Simulation summary

With HSE06 hybrid DFT, we obtain for the gallium tantalum fluoride GaTaF₆ [P1̄] a calculated bandgap energy of 1.8 eV.
With HSE06 hybrid DFT, we obtain for the potassium manganese zinc arsenide KMn₂Zn₂As₃ [P4mm] a calculated bandgap energy of 1.1 eV.
With HSE06 hybrid DFT, we obtain for the cesium indium gallium fluoride Cs₂InGaF₆ [Fm3̄m] a calculated bandgap energy of 4.9 eV.
In experiments on BiCoO3 (P4mm), the band gap is 1.7 eV (tetragonal perovskite, powder, soft X-ray emission and absorption). Calculations on tetragonal BiCoO3 [P4mm] with DFT (PBE) yield a calculated bandgap energy of 0.8 eV.
With r2SCAN meta-GGA, we obtain for Ni3Bi [I4/mmm] a calculated bandgap energy of 0.0 eV.
With r2SCAN meta-GGA, we obtain for As₂O₂Se₃Sr₂ [C2] a calculated bandgap energy of 1.6 eV.
Calculations on the manganese nickel phosphide MnNi₃P₂ [Pn3̄m] with r2SCAN meta-GGA yield a calculated bandgap energy of 0.0 eV.
Calculations on Al3B2P5O20 [C2] with DD-r²SCANH yield a calculated bandgap energy of 11.1 eV.
With HSE06 hybrid DFT, we obtain for BiLuSTe₂ [Pnma] a calculated bandgap energy of 1.7 eV.
Measurements on CsAu (CsCl type, Pm-3m) find an optical gap of 2.6 eV (298 K). Calculations on CsAu intermetallic [Fm3̄m] with HSE06 hybrid DFT yield a calculated bandgap energy of 2.4 eV.
Calculations on the cesium niobium chloride CsNbCl₆ [F4̄3m] with HSE06 hybrid DFT yield a calculated bandgap energy of 3.3 eV.
Calculations on BrCoS [F4̄3m] with HSE06 hybrid DFT yield a calculated bandgap energy of 2.1 eV.
Calculations on CuTaO2I2 [Cmcm] with HSE06 hybrid DFT yield a calculated bandgap energy of 0.7 eV.
With HSE06 hybrid DFT, we obtain for the lutetium tantalum oxide LuTaO₄ [I4₁/a] a calculated bandgap energy of 6.0 eV.
As measured, SrMnO3 (4H hexagonal perovskite, P63/mmc) has a band gap of 2.5 eV (film, UV-Vis transmission). With r²SCAN+U, we obtain for the strontium manganese oxide SrMnO₃ [P6₃/mmc] a calculated bandgap energy of 2.7 eV.
Experimentally, BrISr (Pnma) has an optical gap of 5.7 eV (78 K). Calculations on BrISr [Pnma] with HSE06 hybrid DFT yield a calculated bandgap energy of 4.6 eV.
Calculations on the barium hydride BaH₂ [P6₃/mmc] (start: HSE06) with GW (G₀W₀@HSE06) yield a calculated bandgap energy of 3.8 eV.
Calculations on the copper manganese sulfide CuMnS₂ [Pna2₁] with DFT (PBE) yield a calculated bandgap energy of 0.0 eV.
With r2SCAN meta-GGA, we obtain for K₄O₃ [C2/m] a calculated bandgap energy of 2.5 eV.
Calculations on the lithium lutetium tantalum oxide LiLu₂TaO₆ [R3] with r²SCANh yield a calculated bandgap energy of 6.1 eV.
With HSE06 hybrid DFT, we obtain for the calcium titanium nitride CaTiN₂ [P4/nmm] a calculated bandgap energy of 1.9 eV.
With rev-vdW-DF2, we obtain for AlOBr [Pmmn] a calculated bandgap energy of 3.9 eV.
Calculations on the potassium lithium niobium oxide KLi₂NbO₄ [I4̄2m] with HSE06 hybrid DFT yield a calculated bandgap energy of 6.5 eV.
Calculations on CuLu₃S₇Si [P6₃] with DD-r²SCANH with spin-orbit coupling yield a calculated bandgap energy of 3.4 eV.
Calculations on Mn₃Fe₄Pt₆Al₇ intermetallic [P4mm] with r2SCAN meta-GGA yield a calculated bandgap energy of 0.0 eV.
Calculations on the cesium lead bromide CsPbBr₃ [C2/c] with HSEsol yield a calculated bandgap energy of 3.9 eV.
With r²SCAN+U, we obtain for the nickel ruthenium fluoride NiRuF₆ [R3̄] a calculated bandgap energy of 0.7 eV.
Calculations on the cesium silver scandium chloride Cs₂AgScCl₆ [Fm3̄m] with HSE06 hybrid DFT yield a calculated bandgap energy of 4.9 eV.
Calculations on F₃OPa [P2/m] with HSE06 hybrid DFT yield a calculated bandgap energy of 5.2 eV.
When BaMoO4 (I41/a) is measured, the optical gap is 4.43 eV (at an unstated temperature, by optical absorption, on a single crystal). Calculations on scheelite-type BaMoO₄ with DFT (PBE) yield a calculated bandgap energy of 4.0 eV.
With r2SCAN meta-GGA, we obtain for LuThTaO6 [P-6] a calculated bandgap energy of 2.6 eV.
Calculations on I₄P₂S₂ [C2/m] with r²SCAN+D4 yield a calculated bandgap energy of 1.8 eV.